Calculated properties

When monoclinic MoO2 (P21/c) is calculated with r2SCAN, the cell parameter a is 5.543 angstrom, the unit-cell edge length b is 4.877 angstrom, the c-axis lattice parameter is 5.641 angstrom and the beta is 120.18 degrees. In experiments on it, a = 5.618, b = 4.867, c = 5.637 Å (monoclinic, powder XRD, on the paper's own axes).

We ran PBE+D3 on Na6Si3OS8 (P21/c) and found that its cell parameter a is 6.709 angstrom, its unit-cell edge length b is 14.206 angstrom, its c-axis lattice parameter is 17.217 angstrom and its beta is 112.61 degrees.

When SnCu2Tl2S4 (Ibam) is calculated with vdW-DF-cx, the cell parameter a is 5.255 angstrom, the unit-cell edge length b is 11.279 angstrom and the c-axis lattice parameter is 13.408 angstrom. As measured, SnCu2Tl2S4 (Ibam) has a = 5.379, b = 11.268, c = 13.413 Å (175 K, diffraction, on the paper's own axes).

When iseite (Mo3Mn2O8) is calculated with AM05, the cell parameter a is 5.758 angstrom and the c-axis lattice parameter is 10.129 angstrom. When it is measured, a = 5.8, c = 10.242 Å (293 K, diffraction).

We ran r2SCAN+rVV10 on perovskite erbium orthoferrite and found that its cell parameter a is 5.565 angstrom, its unit-cell edge length b is 7.525 angstrom and its c-axis lattice parameter is 5.194 angstrom. Experiment gives it a = 5.582, b = 7.591, c = 5.263 Å (diffraction, on the paper's own axes).

We ran LAK on alpha-nickel(II) sulfide and found that its cell parameter a is 3.531 angstrom and its c-axis lattice parameter is 5.585 angstrom. In experiments on NiS (P63/mmc), a = 3.42, c = 5.3 Å (β, B8).

We ran vdW-DF-cx on K2Cd(CN)4 (Fd-3m) and found that its cell parameter a is 12.895 angstrom. In experiments on K2Cd(CN)4 (Fd-3m), a = 12.87 Å (H1_1 (spinel type), diffraction).

We ran LDA on HfRh (Pm-3m) and found that its cell parameter a is 3.204 angstrom. As measured, it has a = 3.227 Å (experimental value quoted from Pearson's Handbook).

We ran B3LYP on δ-tantalum nitride (Fm-3m) and found that its cell parameter a is 4.428 angstrom. When TaN (Fm-3m) is measured, a = 4.336 Å (δ, fcc).

When chalcanthite (CuSO4·5H2O) is calculated with PBE, the cell parameter a is 5.989 angstrom, the unit-cell edge length b is 6.063 angstrom, the c-axis lattice parameter is 11.347 angstrom, the unit-cell parameter α is 78.89 degrees, the beta is 81.96 degrees and the unit-cell parameter γ is 74.40 degrees. As measured, it has a = 5.968, b = 6.096, c = 10.637 Å (single crystal, 100 K, single-crystal X-ray diffraction, on the paper's own axes).

We ran r2SCAN on yttrium nickel borocarbide (YNi2B2C) (I4/mmm) and found that its cell parameter a is 3.519 angstrom and its c-axis lattice parameter is 10.404 angstrom. Experimentally, it has a = 3.53, c = 10.57 Å (body-centered tetragonal, single crystal, x-ray diffraction).

When spinel magnesium chromite is calculated with PBE+D3, the cell parameter a is 8.334 angstrom. As measured, it has a = 8.32 Å (H1_1 (spinel type), diffraction).

We ran vdW-DF3-opt2 on orthorhombic calcium metagermanate perovskite and found that its cell parameter a is 5.327 angstrom, its unit-cell edge length b is 7.482 angstrom and its c-axis lattice parameter is 5.281 angstrom. As measured, it has a = 5.261, b = 5.27, c = 7.447 Å (orthorhombic GdFeO3-type perovskite, single crystal, 300 K, Pbnm setting, single-crystal X-ray diffraction, on the paper's own axes).

When TiRh3 (Pm-3m) is calculated with PBE0, the cell parameter a is 3.803 angstrom. Experiment gives TiRh3 (Pm-3m) a = 3.815 Å (77.5 to 80 at% Rh, annealed 600 to 1630 C).

When Ti2Na2As2O (I4/mmm) is calculated with optB88-vdW, the cell parameter a is 4.057 angstrom and the c-axis lattice parameter is 15.232 angstrom. In the lab, it shows a = 4.07, c = 15.288 Å.

We ran PBE on SbTeI (C2/m) and found that its cell parameter a is 15.063 angstrom, its unit-cell edge length b is 4.301 angstrom, its c-axis lattice parameter is 9.827 angstrom and its beta is 131.48 degrees. Experimentally, it has a = 13.698, b = 4.229, c = 9.191 Å (monoclinic, single crystal, single-crystal XRD, on the paper's own axes).